Relaxed structures from a DFT study of Li on Si's site in SiC (F-43m)

They can include metastable forms, forms that only their symmetry keeps from distorting, and reference structures, such as a clean host or a free molecule. Many lattices were held, and may come from another functional.

A supercell with the defect (32 C, 1 Li and 31 Si atoms, charge -1, net moment 2 μB), relaxed in r2SCAN:
64
Lattice="0 8.7081 0 -8.7081 0 0 0 0 8.7081" pbc="T T T"
Si -4.346 0 0
Li -0.058 -0.001 0.001
Si -4.348 4.354 0
Si 0 4.354 0
Si -6.526 6.52 0.017
Si -2.157 6.548 0.024
C -3.26 1.086 1.087
C -5.434 3.272 1.09
C -1.092 3.268 1.088
C -7.62 5.437 1.096
C -3.276 5.432 1.087
C -5.439 7.616 1.092
C -7.492 1.212 1.213
C -1.152 7.532 1.177
Si -4.347 2.171 2.172
Si -0.016 2.184 2.184
Si -6.532 4.352 2.178
Si -2.177 4.357 2.177
Si -4.346 6.528 2.18
Si -0.023 6.536 2.172
Si -6.526 8.692 2.188
Si -2.157 8.684 2.16
C -5.434 1.089 3.273
C -1.092 1.087 3.268
C -7.619 3.274 3.275
C -3.267 3.264 3.265
C -5.443 5.441 3.267
C -1.087 5.428 3.28
C -7.62 7.612 3.271
C -3.276 7.621 3.276
Si -4.348 0 4.355
Si 0 0 4.354
Si -6.532 2.177 4.352
Si -2.177 2.176 4.358
Si -4.352 4.354 4.355
Si -0.01 4.354 4.355
Si -6.532 6.53 4.357
Si -2.177 6.531 4.351
C -7.62 1.095 5.438
C -3.276 1.086 5.433
C -5.443 3.267 5.442
C -1.087 3.279 5.429
C -7.619 5.433 5.434
C -3.267 5.443 5.444
C -5.434 7.618 5.436
C -1.092 7.62 5.441
Si -6.526 0.016 6.521
Si -2.157 0.023 6.549
Si -4.346 2.179 6.529
Si -0.023 2.172 6.537
Si -6.532 4.356 6.531
Si -2.177 4.35 6.532
Si -4.347 6.537 6.537
Si -0.016 6.524 6.525
C -1.151 1.176 7.532
C -7.492 7.495 7.496
C -5.439 1.091 7.617
C -7.62 3.27 7.613
C -3.276 3.275 7.622
C -5.434 5.435 7.619
C -1.092 5.44 7.621
C -3.26 7.621 7.622
Si -6.526 2.188 8.692
Si -2.157 2.159 8.685

A supercell with the defect (108 C, 1 Li and 107 Si atoms, charge -1, net moment 2 μB), relaxed in r2SCAN:
216
Lattice="0 13.0622 0 -13.0622 0 0 0 0 13.0622" pbc="T T T"
Si -8.713 0 -0.001
Si -4.34 0 0
Si -10.885 6.532 0
Si -6.53 6.531 0.001
Si -2.177 6.532 0
Si -8.703 8.703 0.003
Si -4.357 8.706 0.004
Si -0.001 8.713 0.001
Si -10.886 10.875 0.016
Si -6.528 10.887 0.001
Si -2.158 10.901 0.032
Li -0.069 13.045 0.018
C -7.621 1.088 1.088
C -3.258 1.085 1.089
C -9.783 3.281 1.086
C -5.442 3.264 1.089
C -1.091 3.269 1.088
C -11.974 5.443 1.088
C -7.616 5.445 1.089
C -3.268 5.444 1.089
C -9.795 7.617 1.091
C -5.448 7.614 1.089
C -1.09 7.619 1.09
C -11.975 9.79 1.097
C -7.618 9.795 1.09
C -3.281 9.779 1.087
C -9.796 11.97 1.093
C -5.44 11.973 1.089
C -11.846 1.218 1.21
C -1.155 11.882 1.18
Si -6.528 -0.001 2.175
Si -8.709 2.177 2.175
Si -4.344 2.169 2.171
Si -0.016 2.183 2.184
Si -10.885 4.355 2.176
Si -6.529 4.352 2.176
Si -2.178 4.353 2.174
Si -8.707 6.53 2.177
Si -4.355 6.531 2.177
Si -0.001 6.532 2.177
Si -10.889 8.707 2.179
Si -6.529 8.707 2.178
Si -2.179 8.712 2.181
Si -8.707 10.883 2.179
Si -4.348 10.883 2.179
Si -0.03 10.888 2.174
Si -10.886 13.046 2.187
Si -2.158 13.03 2.161
C -9.786 1.088 3.277
C -5.443 1.088 3.266
C -1.092 1.086 3.268
C -11.974 3.279 3.278
C -7.619 3.266 3.265
C -3.266 3.265 3.265
C -9.795 5.443 3.267
C -5.444 5.441 3.266
C -1.091 5.444 3.267
C -11.973 7.615 3.27
C -7.62 7.618 3.267
C -3.269 7.616 3.268
C -9.796 9.794 3.268
C -5.445 9.794 3.268
C -1.085 9.771 3.291
C -11.975 11.965 3.272
C -7.618 11.972 3.267
C -3.281 11.975 3.283
Si -0.001 13.061 4.349
Si -10.886 2.177 4.354
Si -6.529 2.176 4.351
Si -2.177 2.172 4.351
Si -8.707 4.353 4.353
Si -4.353 4.352 4.352
Si -0.004 4.36 4.359
Si -10.885 6.531 4.354
Si -6.53 6.53 4.354
Si -2.179 6.531 4.355
Si -8.708 8.707 4.355
Si -4.354 8.708 4.354
Si -0.004 8.7 4.362
Si -10.889 10.883 4.355
Si -6.529 10.884 4.355
Si -2.179 10.881 4.35
Si -8.703 13.059 4.359
Si -4.357 13.058 4.357
C -11.974 1.088 5.443
C -7.617 1.089 5.444
C -3.269 1.088 5.444
C -9.795 3.267 5.442
C -5.443 3.266 5.442
C -1.091 3.266 5.444
C -11.973 5.445 5.445
C -7.619 5.442 5.442
C -3.268 5.442 5.443
C -9.796 7.619 5.444
C -5.444 7.618 5.444
C -1.09 7.612 5.45
C -11.973 9.792 5.447
C -7.62 9.795 5.444
C -3.269 9.794 5.446
C -9.795 11.971 5.445
C -5.448 11.973 5.448
C -1.09 11.972 5.443
Si -10.885 0 6.53
Si -6.53 -0.001 6.531
Si -2.177 0 6.53
Si -8.706 2.178 6.529
Si -4.354 2.177 6.53
Si -0.001 2.177 6.531
Si -10.884 4.355 6.529
Si -6.53 4.354 6.53
Si -2.179 4.355 6.531
Si -8.707 6.531 6.531
Si -4.354 6.531 6.531
Si -0.002 6.531 6.531
Si -10.885 8.708 6.531
Si -6.53 8.708 6.532
Si -2.179 8.707 6.531
Si -8.707 10.885 6.532
Si -4.355 10.885 6.531
Si -0.001 10.885 6.53
C -9.794 1.091 7.616
C -5.446 1.089 7.616
C -1.089 1.089 7.619
C -11.972 3.27 7.615
C -7.619 3.267 7.618
C -3.268 3.267 7.617
C -9.795 5.444 7.618
C -5.444 5.443 7.619
C -1.09 5.448 7.614
C -11.973 7.617 7.617
C -7.619 7.62 7.62
C -3.268 7.62 7.62
C -9.795 9.795 7.619
C -5.444 9.796 7.621
C -1.091 9.795 7.618
C -11.974 11.974 7.619
C -7.616 11.973 7.618
C -3.268 11.973 7.618
Si -8.701 0.003 8.701
Si -4.356 0.002 8.706
Si 0 0.001 8.711
Si -10.886 2.18 8.704
Si -6.529 2.179 8.707
Si -2.177 2.181 8.711
Si -8.707 4.356 8.706
Si -4.353 4.354 8.708
Si -0.002 4.363 8.699
Si -10.884 6.533 8.707
Si -6.53 6.532 8.708
Si -2.179 6.531 8.707
Si -8.707 8.71 8.709
Si -4.353 8.71 8.71
Si -0.004 8.703 8.702
Si -10.885 10.886 8.707
Si -6.529 10.886 8.71
Si -2.178 10.888 8.71
C -11.972 1.097 9.787
C -7.617 1.09 9.795
C -3.276 1.087 9.783
C -9.795 3.269 9.793
C -5.443 3.267 9.795
C -1.084 3.289 9.773
C -11.972 5.447 9.792
C -7.619 5.444 9.795
C -3.268 5.445 9.795
C -9.795 7.62 9.795
C -5.443 7.62 9.797
C -1.091 7.619 9.796
C -11.974 9.784 9.783
C -7.619 9.797 9.796
C -3.266 9.797 9.797
C -9.783 11.976 9.781
C -5.442 11.973 9.798
C -1.091 11.974 9.793
Si -10.881 0.015 10.87
Si -6.528 0.001 10.886
Si -2.159 0.016 10.9
Si -8.705 2.18 10.882
Si -4.348 2.178 10.884
Si -0.014 2.18 10.882
Si -10.886 4.358 10.882
Si -6.529 4.355 10.884
Si -2.177 4.351 10.881
Si -8.706 6.533 10.884
Si -4.354 6.532 10.885
Si -0.001 6.531 10.885
Si -10.886 8.708 10.885
Si -6.529 8.711 10.886
Si -2.177 8.711 10.89
Si -8.709 10.887 10.885
Si -4.344 10.891 10.893
Si -0.016 10.878 10.879
C -11.846 11.852 11.844
C -1.153 1.187 11.875
C -9.794 1.094 11.969
C -5.44 1.088 11.974
C -11.972 3.275 11.965
C -7.617 3.267 11.972
C -3.276 3.279 11.975
C -9.794 5.446 11.971
C -5.446 5.446 11.973
C -1.089 5.443 11.973
C -11.974 7.619 11.974
C -7.617 7.618 11.973
C -3.269 7.618 11.974
C -9.786 9.785 11.974
C -5.443 9.797 11.974
C -1.092 9.794 11.976
C -7.621 11.974 11.974
C -3.258 11.973 11.977
Si -10.881 2.192 13.047
Si -2.159 2.162 13.046
Si -6.528 2.176 13.061
Si -8.701 4.361 13.059
Si -4.356 4.356 13.061
Si 0 4.351 13.061

A supercell with the defect (32 C, 1 Li and 31 Si atoms, charge -1, net moment 2 μB), relaxed in HSE06 with r2SCAN's correction to the forces for the k-mesh:
64
Lattice="0 8.6873 0 -8.6873 0 0 0 0 8.6873" pbc="T T T"
Si -6.509 6.503 0.017
Si -2.153 6.533 0.023
Li -0.059 8.679 0.008
C -3.254 1.083 1.085
C -5.422 3.264 1.087
C -1.091 3.26 1.085
C -7.603 5.423 1.094
C -3.27 5.418 1.084
C -5.427 7.597 1.089
C -7.474 1.211 1.21
C -1.151 7.512 1.174
Si -4.336 2.167 2.164
Si -0.017 2.182 2.179
Si -6.516 4.342 2.171
Si -2.172 4.348 2.17
Si -4.335 6.514 2.173
Si -0.023 6.52 2.167
Si -6.509 8.67 2.183
Si -2.153 8.664 2.154
C -5.422 1.086 3.264
C -1.092 1.084 3.261
C -7.602 3.266 3.267
C -3.261 3.255 3.257
C -5.431 5.427 3.26
C -1.085 5.414 3.273
C -7.603 7.593 3.264
C -3.27 7.603 3.269
Si -4.337 0.002 4.343
Si 0 0.001 4.342
Si -6.516 2.174 4.34
Si -2.172 2.172 4.346
Si -4.341 4.345 4.342
Si -0.009 4.344 4.343
Si -6.516 6.516 4.345
Si -2.172 6.517 4.339
C -7.603 1.092 5.424
C -3.268 1.082 5.421
C -5.431 3.258 5.429
C -1.085 3.27 5.417
C -7.602 5.42 5.421
C -3.261 5.429 5.431
C -5.422 7.6 5.423
C -1.091 7.602 5.427
Si -6.508 0.019 6.5
Si -2.15 0.024 6.533
Si -4.334 2.176 6.511
Si -0.022 2.168 6.519
Si -6.516 4.347 6.513
Si -2.172 4.34 6.515
Si -4.336 6.523 6.52
Si -0.017 6.508 6.505
C -1.143 1.167 7.52
C -7.474 7.477 7.476
C -5.427 1.089 7.598
C -7.603 3.263 7.594
C -3.268 3.266 7.604
C -5.422 5.422 7.601
C -1.092 5.426 7.603
C -3.254 7.602 7.604
Si -4.334 0.001 8.686
Si -6.508 2.187 8.667
Si -2.15 2.154 8.662
Si -4.337 4.344 8.685
Si 0 4.345 8.686

A supercell with the defect (32 C, 1 Li and 31 Si atoms, charge -1, net moment 2 μB), relaxed in PBEsol with r2SCAN's correction to the forces for the k-mesh:
64
Lattice="0 8.7165 0 -8.7165 0 0 0 0 8.7165" pbc="T T T"
Si -4.35 0 -0.001
Si -4.352 4.359 0.001
Si -6.537 6.533 0.011
Si -2.159 6.554 0.02
C -3.265 1.087 1.09
C -5.439 3.274 1.091
C -1.094 3.27 1.09
C -7.627 5.441 1.097
C -3.278 5.437 1.088
C -5.444 7.622 1.094
C -7.51 1.202 1.203
C -1.153 7.54 1.176
Si -4.353 2.174 2.173
Si -0.011 2.18 2.18
Si -6.537 4.356 2.177
Si -2.177 4.363 2.178
Si -4.349 6.536 2.18
Si -0.018 6.543 2.173
Si -6.537 8.705 2.183
Si -2.159 8.696 2.162
C -5.438 1.088 3.277
C -1.094 1.087 3.273
C -7.626 3.276 3.278
C -3.27 3.267 3.269
C -5.448 5.445 3.271
C -1.087 5.434 3.282
C -7.627 7.619 3.275
C -3.278 7.628 3.279
Si -8.715 0 4.357
Si -6.537 2.179 4.354
Si -2.177 2.179 4.36
Si -4.355 4.359 4.357
Si -0.008 4.36 4.356
Si -6.537 6.538 4.36
Si -2.177 6.538 4.353
Si -4.352 8.714 4.357
C -7.627 1.095 5.443
C -3.28 1.087 5.438
C -5.448 3.268 5.448
C -1.089 3.282 5.434
C -7.626 5.437 5.44
C -3.27 5.447 5.449
C -5.439 7.625 5.442
C -1.094 7.626 5.446
Si -6.536 0.012 6.532
Si -4.35 2.181 6.535
Si -0.015 2.178 6.538
Si -6.537 4.362 6.537
Si -2.177 4.356 6.537
Si -4.353 6.543 6.542
Si -0.011 6.536 6.536
Si -2.162 0.017 6.55
C -1.163 1.185 7.531
C -7.51 7.513 7.514
C -5.444 1.091 7.625
C -7.627 3.273 7.621
C -3.28 3.278 7.629
C -5.438 5.439 7.628
C -1.094 5.443 7.629
C -3.265 7.626 7.629
Li -0.061 0.005 8.711
Si -6.536 2.184 8.704
Si -2.162 2.166 8.699
Si -8.715 4.359 8.716
